Cl8HfSn [P-1], 2/2 superlattice
functional: r2SCAN+D3(BJ)
mean distance from Hf to its 6 nearest neighbours: 2.470 Å

gallium(II) telluride, nanosheet
functional: PBE0@PBE
electron affinity: 3.22 eV

B2 cesium iodide
functional: GGA-PBEsol
lattice constant a: 4.512 Å
density: 4.697 g/cm³
mean distance to the nearest neighbour: 3.907 Å
mean distance from I to its 8 nearest neighbours: 3.907 Å
expt.: a = 4.571 Å (CsCl type), density = 4.52 g/cm³ (CsCl structure, 295 K)

CdHgAs4 [P2221], 2 + 2 superlattice
functional: r²SCAN
mean distance from Hg to its 4 nearest neighbours: 2.745 Å

Ge2NiPd [Pmn21]
functional: MACE-MPA-0 (machine-learned potential)
formation energy: -0.34 eV/atom

magnesium dichloride, nanosheet, parallel bilayer, Cl-on-Cl stacking
functional: PET-OMat-S+D3(BJ) (machine-learned potential)
binding energy of the two layers: 0.133 J/m²

InGaO2, sheet, two layers, parallel, O over O
functional: optB88-vdW
remark: doubtful: the smearing may have much effect on the result
theoretical band gap: 0.26 eV

GaInS2, nanosheet, 180°-twisted bilayer, S-on-S stacking
functional: HSE06@PBE
remark: doubtful
ionization energy: 6.93 eV

YTiC4 [Pmmm]
functional: SevenNet-0 (machine-learned potential)
formation energy: -0.02 eV/atom

tin(IV) sulfide, nanosheet, 180°-twisted bilayer, S-on-Sn stacking
functional: HSE06@PBE
theoretical smallest direct gap: 2.462 eV

GaInTe2, nanosheet, 180°-twisted bilayer, Te-on-Te stacking
functional: PBEsol+D3
remark: doubtful
ionization energy: 5.17 eV

Cd2Hg2S2SeTe [Pm], 2/2 superlattice
functional: GGA-PBE
volume: 29.8 Å³/atom

CdHgS2 [P3m1], 2 + 2 superlattice
functional: Stillinger-Weber (force field)
volume: 25.0 Å³/atom

cobalt dichloride, nanosheet, bilayer, 180° twist, Cl above subsurface Cl
functional: rev-vdW-DF2
lattice constant a: 3.475 Å
mean distance to the nearest neighbour: 2.415 Å
height between the outermost atoms: 8.438 Å
spacing of the two layers' centres: 5.747 Å

Ge4PdPt3 [Pm]
functional: PET-OMat-S (machine-learned potential)
volume: 16.8 Å³/atom

CrFe [P4/mmm], 3/3 superlattice
functional: GGA-PBEsol
net magnetic moment: 0.90 μB/atom
expt.: Fe0.5Cr0.5 (alloy, Im-3m): saturation moment per atom = 0.93 μB (saturation magnetisation at 0 K)

Ni3Sb2Sn2 [Cm]
functional: GGA-PBEsol
density: 8.769 g/cm³
mean distance to the nearest neighbour: 2.569 Å
lattice constant a: 12.12 Å
lattice constant b: 4.031 Å
lattice constant c: 5.245 Å
β of the conventional cell: 103.9 °

MnBi2Te4, sheet, two layers, turned 180°, Te over Te
functional: PBE+rVV10L+U
net magnetic moment: 0.71 μB/atom

HfSeTe3Zr [P3m1], 2/2 superlattice
functional: PBE+D3(BJ)
formation energy: -0.97 eV/atom

GeSi [Pmma], 4/4 superlattice
functional: r²SCAN
density: 3.913 g/cm³
mean distance to the nearest neighbour: 2.394 Å
lattice constant a: 3.929 Å
lattice constant b: 3.926 Å
lattice constant c: 11.08 Å
mean distance from Ge to its 4 nearest neighbours: 2.426 Å

Co2CuNi2Pd [P3m1], 1/1 superlattice
functional: RPBE
remark: doubtful: it includes the strain energy of another functional's geometry
formation energy: 0.08 eV/atom

HfZrBr3Cl3 [P-62m], 2 + 2 superlattice
functional: PBE+D3(BJ)
formation energy: -1.72 eV/atom

WAs [P63mc]
functional: revPBE
density of states within about 0.4 eV of the Fermi level: 0.954 states/eV per atom

BaSrCd4As4 [P-3m1], 2 + 2 superlattice
functional: GGA-PBE
volume: 27.4 Å³/atom

bismuth triselenide, nanosheet, 180°-twisted bilayer, Se-on-Bi stacking
functional: HSE
theoretical band gap: 0.97 eV

HfS4Ti [Cmmm]
functional: GGA-PBEsol
formation energy: -1.34 eV/atom

AlInP2S2Zn2 [R3m], 1/1 superlattice
functional: GGA-PBEsol
volume: 21.2 Å³/atom

BiSbTe3, sheet, two layers, parallel, Te over Sb
functional: PBE+D3(BJ)
lattice constant a: 4.291 Å
mean distance to the nearest neighbour: 3.053 Å
height between the outermost atoms: 17.93 Å
spacing of the two layers' centres: 10.44 Å

AgIr [P4/nmm], 2/2 superlattice
functional: GGA-PBE
density of states within about 0.4 eV of the Fermi level: 0.689 states/eV per atom
shear modulus (Hill average): 73.18 GPa
Young's modulus (Hill average): 191.2 GPa
Drude plasma energy (mean over directions): 4.820 eV
Drude plasma energy (in the basal plane): 5.237 eV
Drude plasma energy (along c): 3.853 eV

face-centered cubic palladium
functional: DFT-LDA
remark: doubtful
density of states within about 0.4 eV of the Fermi level: 1.697 states/eV per atom

Ag4Se4Ti [I-42m]
functional: GGA-PBEsol
remark: doubtful
hole mass (harmonic mean over directions): 2.314 m_e

CNTaW [P3m1], 2/2 superlattice
functional: PET-OMat-S (machine-learned potential)
volume: 13.1 Å³/atom